Crystal & Space group & Case & experimental value & Method & Computed lowest direct band-gap energy E_dir [eV] \\
\hline
ordered Na0.5Li0.5NbO3 & R3, rhombohedral & at 6 gigapascals & - & PW91 & 3.299 \\
In2GaAl3P3As3 & Cm & - & - & HSE06 & 2.167 \\
ordered Mg0.5Zn0.5O & R-3m, rhombohedral & - & Mg0.5Zn0.5O (alloy, P63mc): band gap 4.5 eV (film) & GW (G0W0@PBEsol) & 4.963 \\
Cl6 In1 K2 Li1 & P4/mmm, tetragonal & - & - & HSE06@PBE & 2.946 \\
Cs5 I6 Rb1 & P2/m, monoclinic & - & - & HSE06 & 4.685 \\
Al2 In1 S6 Sc1 & Cm, monoclinic & - & - & HSEsol & 2.518 \\
PbSi7C8 & P3m1 & - & - & HSE06@PBE & 1.689 \\
ordered WS0.75Se1.25 & Pm, monoclinic & +1.2% [010]/[001] shear strain & - & PBE+D3(BJ) & 1.161 \\
niobium(V) oxide & I4/mmm, tetragonal & - & Nb2O5 (orthorhombic T-phase, Pbam): band gap 3.42 eV (powder, UV-vis spectroscopy) & r²SCAN & 1.408 \\
α-zinc phosphide & - & - & band gap 1.5 eV & GGA-PBEsol & 0.242 \\
ordered Mg0.25Zn0.75O & I-42m, tetragonal & biaxially strained by -1.5% in the (100) plane & Mg0.25Zn0.75O (alloy, wurtzite, P63mc): band gap 3.8 eV (film, 300 K, optical absorption) & LDA & 1.101 \\
ordered In0.5Ga0.5AlO3 & R3, rhombohedral & biaxially strained by -2% in the (10-10) plane & - & PBE+D3(BJ) & 3.180 \\